{"compound": "hexagonal Ga2Cu3Y", "space_group": "P63/mmc, No. 194", "system": "(10-10) surface plane, 7.1 Å film", "method": "HSE06", "computed Eg [eV]": 0.00}
{"compound": "UAu2Al2", "space_group": "Cmme", "method": "TM", "remark": "not the ground state", "magnetization M [μB/atom]": 0.51}
{"compound": "tetragonal Nb2ZrCaO8", "space_group": "I-4m2, No. 119", "method": "PBEsol", "Debye temperature derived from elastic moduli [K]": 422.5}
{"compound": "orthorhombic AuSrP", "space_group": "Immm, No. 71", "system": "(100) surface plane, 6.4 Å film", "method": "HSE06", "DOS near EF (about ±0.2 eV) [states/eV per atom]": 0.250}
{"compound": "perovskite scandium chromite", "system": "neutral missing Sc atom, 40-atom cell, from the pure elements", "method": "r2SCAN+rVV10", "remark": "not the ground state; doubtful: it includes the strain energy of another functional's geometry", "defect formation energy [eV]": 9.53}
{"compound": "monoclinic ordered Hf0.25Zr0.25Ti1.5Pd2InSb", "space_group": "C2, No. 5", "method": "r²SCAN", "E_form [eV/atom]": -0.65}
{"compound": "monoclinic dibarium silicate", "space_group": "P21/m, No. 11", "experiment": "Ba2SiO4 (Pnma): volume = 15.84 Å³/atom (diffraction)", "method": "r2SCAN+D4", "atomic volume [Å³/atom]": 17.3}
{"compound": "Sr4CaZn", "space_group": "P4/mmm", "method": "PBEsol", "elastic constant C33 [GPa]": 21.62, "elastic constant C44 [GPa]": 13.12, "ν (Hill average)": 0.256, "aggregate compressional wave velocity VP [km s⁻¹]": 3.102, "transverse elastic wave velocity in the polycrystal [km s⁻¹]": 1.776, "Debye temperature derived from elastic moduli [K]": 169.5}
{"compound": "orthorhombic MoV3", "space_group": "Cmcm, No. 63", "method": "EV93", "DOS near EF (about ±0.2 eV) [states/eV per atom]": 1.342}
{"compound": "orthorhombic HgAg2SI2", "space_group": "Cmc21, No. 36", "method": "PBEsol", "E_form [eV/atom]": -0.31}
{"compound": "tetragonal ordered Cd0.5Zn0.5Si0.5Ge0.5As2", "space_group": "I-4, No. 82", "method": "HSE06", "direction-averaged hole mass mh (harmonic mean) [m0]": 0.162, "mixing energy relative to CdZnSi2As4 and CdZnGe2As4 in the I-4 structure [meV/atom]": 1.774}
{"compound": "YV6Sn6", "space_group": "P6/mmm", "system": "In substituting for Sn (6-fold site), 5.56% In", "method": "r²SCAN", "cell length a [Å]": 5.473, "c-axis lattice parameter [Å]": 9.245, "mean distance between the dopant and its 6 nearest neighbours [Å]": 2.803, "change in cell volume per atom [%]": 0.138}
{"compound": "monoclinic Ga6PAs2Sb3", "space_group": "Cm, No. 8", "system": "neutral P-on-Ga antisite defect (next to 2 As and 2 Sb), 36-atom cell, from the pure elements", "method": "r2SCAN+SOC", "remark": "doubtful: it includes the strain energy of another functional's geometry", "defect formation energy [eV]": 2.21}
{"compound": "GdCu", "system": "(110) film, about 12 Å thick, with In for the outermost Cu", "method": "r²SCAN", "magnetization M [μB/atom]": 3.83}
{"compound": "hexagonal Rh2La", "space_group": "P63/mmc, No. 194", "system": "(10-10) surface plane, 9.3 Å film", "method": "r²SCAN", "electron work function [eV]": 2.69}
{"compound": "monoclinic HfIn2Se3", "space_group": "P21/m, No. 11", "method": "rVV10", "remark": "without LO-TO splitting", "highest phonon wavenumber at q = 0 (without LO–TO splitting) [cm⁻¹]": 184}